InGaPAs (space group No. 24) (-1.5% axial strain along [010] at fixed cross-section) was studied in HSE06@PBE, where its calculated electronic band gap equals 1.2 eV.
Tl₂Ge₂Br₃I₃ (space group No. 8) was studied in GW (G0W0 from PBEsol), where its calculated electronic band gap equals 0.9 eV.
18H-silicon carbide (+1% equibiaxial strain in (11-20)) was studied in GFN1-xTB (tight binding), where its calculated electronic band gap equals 2.3 eV. In experiments on unstrained SiC (4H, P63mc), the band gap is 3.23 eV (indirect).
SnPI (space group No. 8) (+2.25% [010]/[001] shear strain) was studied in HSE06@PBE, where its calculated electronic band gap equals 1.0 eV.
magnesium chloride (space group No. 136) (+2% equibiaxial strain in (001)) was studied in HSE06@PBE, where its calculated electronic band gap equals 5.9 eV. Measurements on unstrained MgCl2 (R-3m) find a band gap of 9.2 eV.
Ga8TeSe7 (space group P3m1) was studied in HSE06@PBE, where its calculated electronic band gap equals 1.2 eV.
Within HSE06@PBE, SnGe₅Se₆ (space group No. 6) (remark: doubtful: the step to a band edge, which was taken from another method's bands, may not hold here) is found to have a calculated electronic band gap of 0.4 eV.
Within r²SCAN, Sn2Si2CGe3 (space group Cmm2) is found to have a calculated electronic band gap of 0.0 eV.
LiAg₂Al (space group No. 225) was studied in LDA, where its calculated electronic band gap equals 0.0 eV.
ordered WSe₁.₅Te₀.₅ (space group No. 156) was studied in PBE+D3(BJ), where its calculated electronic band gap equals 0.7 eV.
Within GGA-PBE, Pd5TlSe (space group P4/mmm) is found to have a calculated electronic band gap of 0.0 eV.
Within optB88-vdW, Ba₂ZrTiO₆ (space group No. 99) is found to have a calculated electronic band gap of 1.8 eV. Experiment gives Ba2ZrTiO6 (alloy, Pm-3m) a band gap of 3.3 eV (diffuse reflectance).
Within LDA, Sr₂TiNbO₆ (space group No. 123) (+2.4% equibiaxial strain in (100)) is found to have a calculated electronic band gap of 0.0 eV.
rock-salt sodium chloride (space group No. 225) was studied in GW (G0W0 from PBE), where its calculated electronic band gap equals 8.0 eV. Experiment gives it a band gap of 8.5 eV (NaCl type).
Within r²SCAN, ordered Hf₀.₅Zr₀.₅O₂ (space group No. 7) is found to have a calculated electronic band gap of 4.3 eV.
Within HSE06@PBE, tantalum pentoxide (space group No. 65) (+1% equibiaxial strain in (001)) is found to have a calculated electronic band gap of 4.0 eV. Experiment gives unstrained Ta2O5 (phase not stated) a band gap of 3.9 eV.
Within PBE0, MgZn₂S₃ (space group No. 156) (+2% equibiaxial strain in (0001)) is found to have a calculated electronic band gap of 4.3 eV.
half-Heusler TaFeSb (space group F-43m) was studied in GW (G0W0 from LDA), where its calculated electronic band gap equals 0.8 eV. In the lab, TaFeSb (F-43m) shows a band gap of 0.53 eV (room-temperature FTIR reflectance).
orthorhombic platinum silicide (space group No. 62) (+2% equibiaxial strain in (001)) was studied in GGA-PBE, where its calculated electronic band gap equals 0.0 eV. When unstrained PtSi (B31, Pnma) is measured, the band gap is 0 eV (a metal, no gap).
Within LDA, MgCd₃S₂Se₂ (space group No. 8) is found to have a calculated electronic band gap of 1.2 eV.
NaLiO₈Cl₂ (space group No. 38) (biaxially strained by +2.4% in the (100) plane, cell otherwise fixed) was studied in HSE03, where its calculated electronic band gap equals 7.0 eV.
Within SCAN, PtFe (space group No. 221) (under 7.5 GPa pressure) is found to have a calculated electronic band gap of 0.0 eV. As measured, PtFe (P4/mmm) at ambient pressure has a band gap of 0 eV (metallic, no gap).
Within HSE06@PBE, ordered Ge₁.₅Si₁.₅N₄ (space group No. 174) (+0.8% equibiaxial strain in (0001)) is found to have a calculated electronic band gap of 4.6 eV.
Within GW (G0W0 from PBE), ordered AlSe₀.₇₅S₀.₂₅ (space group No. 156) is found to have a calculated electronic band gap of 2.1 eV.